DFT results

| crystal | symmetry | system | theory | remark | result | measured |
|---|---|---|---|---|---|---|
| SnMgN<sub>2</sub> | #156 | - | MACE-MPA-0 (machine-learned potential) | without LO-TO splitting | maximum zone-center phonon frequency (no LO-TO splitting) 631 cm⁻¹ | - |
| C15 Zn<sub>2</sub>Zr | - | at 2.5 GPa | DFT-PBEsol | - | DOS within ~0.2 eV of E<sub>F</sub> 1.251 states/eV per atom; melting point 1511 K | Zn2Zr (Fd-3m) at ambient pressure: melting point 1453 K (quoted from phase-diagram compilations) |
| YSc2N3 | P2/m | - | PET-OMAD-S (machine-learned potential) | - | average volume per atom 12 A^3/atom | - |
| Ti<sub>3</sub>Sr<sub>2</sub>BaO<sub>9</sub> | #164 | - | rigid-ion Morse (force field) | - | VRH shear modulus G 92.46 GPa; modulus of elasticity (Hill average) 234.0 GPa; C11 313.5 GPa; C12 104.8 GPa; C13 81.66 GPa; C33 335.0 GPa | - |
| AlTi<sub>2</sub>Ga<sub>3</sub>O<sub>9</sub> | #164 | - | MACE-MPA-0 (machine-learned potential) | - | average volume per atom 12 A^3/atom | - |
| TiKSSe | #25 | - | DFT (LDA) | - | net spin moment 0.2 Bohr magnetons per atom | - |
| GeSi<sub>4</sub>C<sub>4</sub>Sn | #156 | +1.5% (0001) biaxial strain | rev-vdW-DF2 | doubtful | c 16.14 Å | - |
| TiGe | #194 | hexagonal wurtzite as starting point | DFT (LDA) | - | average volume per atom 20 A^3/atom | - |
| Zr<sub>2</sub>YNaO<sub>6</sub> | #38 | at 6 GPa | r²SCAN+D3(BJ) | - | average volume per atom 13 A^3/atom | - |
| Fe<sub>3</sub>Y<sub>2</sub>SiGe<sub>4</sub> | #15 | - | DFT-PBE | - | average volume per atom 16 A^3/atom | - |
| Ge<sub>9</sub>Si<sub>2</sub>C<sub>5</sub> | #6 | - | DFT-PBEsol | - | formation energy per atom 0.6 eV atom⁻¹ | - |
| cubic BaTiO3 | Pm-3m | - | LDA (VWN) | - | calculated bandgap energy 1.7 eV | band gap 3.41 eV (thermal gap from high-temperature equilibrium conductivity (above 600 C), conductivity minimum vs PO2) |
| AlInMgO<sub>4</sub> | #160 | - | DFT-PBEsol | - | lattice parameter a 3.285 Å; c 25.17 Å; ρ<sub>calc</sub> 4.873 g/cm3; average nearest-neighbor distance ⟨d<sub>NN</sub>⟩ 1.944 Å; minimum distance from Al to its nearest neighbors 1.858 Å; longest Al bond length in the first coordination shell 1.897 Å | - |
| B<sub>2</sub>NAs | #115 | +1% (110) biaxial strain | DFT-PBEsol | doubtful: differences from other cells or methods may come from unequal k-meshes, smearings or other settings; without LO-TO splitting | maximum zone-center phonon frequency (no LO-TO splitting) 831 cm⁻¹ | - |
| ZnPbSe<sub>2</sub> | #187 | - | DFT-r2SCAN | doubtful | effective mass of electrons 0.19 m₀ | - |
| CuInW2O8 | P2 | - | DFT-PBE | - | bulk elastic modulus 124 GPa | - |
| Cd<sub>2</sub>MgSe<sub>3</sub> | #156 | ordering with P3m1 symmetry, 33% of pairs unlike | DFT-PBE | - | lattice parameter a 4.344 Å; c 21.19 Å; ρ<sub>calc</sub> 4.663 g/cm3; average nearest-neighbor distance ⟨d<sub>NN</sub>⟩ 2.641 Å | - |
| AlSb | #216 | - | DFT-PBE | - | calculated minimum vertical band gap 1.312 eV | smallest direct gap 2.3 eV (zincblende, 295 K, critical point E0, electroreflectance) |
| FeScTe<sub>3</sub> | #221 | - | DFT (LDA) | - | DOS within ~0.2 eV of E<sub>F</sub> 1.444 states/eV per atom; spin polarization ratio near the Fermi energy -48.00 %; maximum site-projected spin moment 1.201 Bohr magnetons | - |
| Al<sub>2</sub>InN<sub>3</sub> | #156 | - | DFT-PBEsol | - | formation energy per atom -0.9 eV atom⁻¹ | - |
| Mo<sub>2</sub>SeTe<sub>3</sub> | #156 | [11-20] axis strained uniaxially by +1% | DFT (LDA) | - | average volume per atom 24 A^3/atom | - |
| B1 MgO | - | - | rVV10 | - | hole effective mass m<sub>h</sub>* harmonically averaged over directions 0.855 m₀ | - |
| AgLuH<sub>2</sub>F<sub>2</sub> | #160 | - | PBE+D3(BJ) | - | hole effective mass m<sub>h</sub>* harmonically averaged over directions 0.551 m₀ | - |
| GaInO<sub>3</sub> | #8 | - | vdW-DF-C09 | - | calculated minimum vertical band gap 1.467 eV | GaInO3 (β-Ga2O3 type, C2/m): band gap 3.3 eV (approximate) |
| BP | #194 | - | DFT (LDA) | - | average volume per atom 16 A^3/atom | BP (F-43m): volume 11.77 Å³/atom (diffraction) |
| Mo<sub>2</sub>Se<sub>3</sub>Te | #156 | +1.6% (0001) biaxial strain | HSE06@PBE | - | calculated bandgap energy 1.0 eV | Mo2Se3Te (alloy, P63/mmc): optical gap 1.42 eV (1 layer, photoluminescence peak) |
| Pt<sub>3</sub>FePd<sub>4</sub> | #139 | - | EAM (force field) | - | C44 95.99 GPa | - |
| AgNO<sub>3</sub> | #161 | [0001] axis strained uniaxially by +1% | DFT-PBEsol | - | lattice parameter a 5.077 Å; c 17.12 Å; ρ<sub>calc</sub> 4.427 g/cm3; average nearest-neighbor distance ⟨d<sub>NN</sub>⟩ 1.492 Å; minimum distance from N to its nearest neighbors 1.263 Å; longest N bond length in the first coordination shell 1.263 Å | unstrained AgNO3 (R3c): a = 5.16, c = 16.58 Å (diffraction structure determination); unstrained AgNO3 (orthorhombic, Pbca): density 4.35 g/cm³ |
| RuTeSe | #31 | - | WC | - | effective mass of electrons 0.75 m₀ | - |
| Cu<sub>3</sub>Co<sub>3</sub>OsNb | #115 | - | SevenNet-l3i5 (machine-learned potential) | - | average volume per atom 12 A^3/atom | - |
| Ge<sub>11</sub>Si | #8 | - | DFT-r2SCAN | - | lattice parameter a 17.41 Å; lattice parameter b 3.999 Å; c 7.998 Å; ρ<sub>calc</sub> 5.068 g/cm3; average nearest-neighbor distance ⟨d<sub>NN</sub>⟩ 2.438 Å; conventional-cell β 103.3 degrees | - |
| GeSi2C2 | R3m | at 3 GPa | rev-vdW-DF2 | - | lattice parameter a 2.887 Å; c 52.00 Å; ρ<sub>calc</sub> 4.056 g/cm3; average nearest-neighbor distance ⟨d<sub>NN</sub>⟩ 1.902 Å; minimum distance from Si to its nearest neighbors 1.807 Å; longest Si bond length in the first coordination shell 1.958 Å | - |